First-principles data

In4P3Sb (Amm2) (+1.5% biaxial strain in the (100) plane) was studied in GFN1-xTB (tight binding), where its volume equals 28.7 Å3/atom.
Within WC, AgCuSn2 (P4/mmm) is found to have a volume of 19.7 Å3/atom.
ScCuSi (P63/mmc) (-1.6% biaxial strain in the (0001) plane) was studied in rSCAN, where its volume equals 15.7 Å3/atom.
Experiment gives unstrained ZrNi2Si2 (I4/mmm) a volume of 13.61 Å³/atom (diffraction). Within HSE12s, ZrNi2Si2 (I4/mmm) ((110) in-plane biaxial strain of -1.5%) is found to have a volume of 13.2 Å3/atom.
HfSnTe4 (C2/m) was studied in rev-vdW-DF2, where its volume equals 32.7 Å3/atom.
TiAl3 (P-1) was studied in DFT (PBEsol), where its volume equals 15.6 Å3/atom.
Ba2MgAu (P4/mmm) was studied in r2SCAN meta-GGA, where its volume equals 36.5 Å3/atom.
NbIrCo (P63/mmc) ([11-20] axis strained uniaxially by +2.4%) was studied in r2SCAN meta-GGA, where its volume equals 14.0 Å3/atom.
Within SCAN+rVV10, W2Al (I4/mcm) is found to have a volume of 15.0 Å3/atom.
Mg3HgSe4 (Cmmm) was studied in HSE06 hybrid DFT, where its volume equals 21.4 Å3/atom.
Ca3CoC4 (C2/m) ((100) in-plane biaxial strain of -1%) was studied in DFT (PBEsol), where its volume equals 14.7 Å3/atom.
Within HSE06 hybrid DFT, YOs2Al2B (P4/mmm) is found to have a volume of 15.8 Å3/atom.
WPd3Cu2 (P4/mmm) was studied in r2SCAN meta-GGA, where its volume equals 13.8 Å3/atom.
Within AM05, Rb2HgF6 (Fm-3m) is found to have a volume of 19.3 Å3/atom.
Experiment gives TlBiS2 (R-3m) a volume of 26.59 Å³/atom (295 K, diffraction). TlBiS2 (R-3m) was studied in r2SCAN meta-GGA, where its volume equals 27.3 Å3/atom.
Within DFT (PBEsol), Mg2Cd3Se3Te2 (R3m) ([0001] axis strained uniaxially by -2.4%) is found to have a volume of 29.5 Å3/atom.
Within HSE06+D3(BJ), 1T-VSe2 (P-3m1) ([0001] axis strained uniaxially by -1%) is found to have a volume of 18.8 Å3/atom.
Ga6SbAs5 (Cm) was studied in r2SCAN meta-GGA, where its volume equals 24.0 Å3/atom.
Within DFT (PBEsol), Pt3Au2 (P-3m1) is found to have a volume of 15.8 Å3/atom.
Pt2Rh (I4/mmm) was studied in SCAN+rVV10, where its volume equals 14.3 Å3/atom.
Cs5H4F (C2/m) was studied in r2SCAN meta-GGA, where its volume equals 31.0 Å3/atom.
NbVIr2 (P4/mmm) was studied in TM, where its volume equals 14.6 Å3/atom.
MoAg8 (I4/mmm) was studied in r2SCAN meta-GGA, where its volume equals 17.6 Å3/atom.
CsLiSnBr2Cl4 (C2) was studied in r2SCAN+D3(BJ), where its volume equals 32.9 Å3/atom.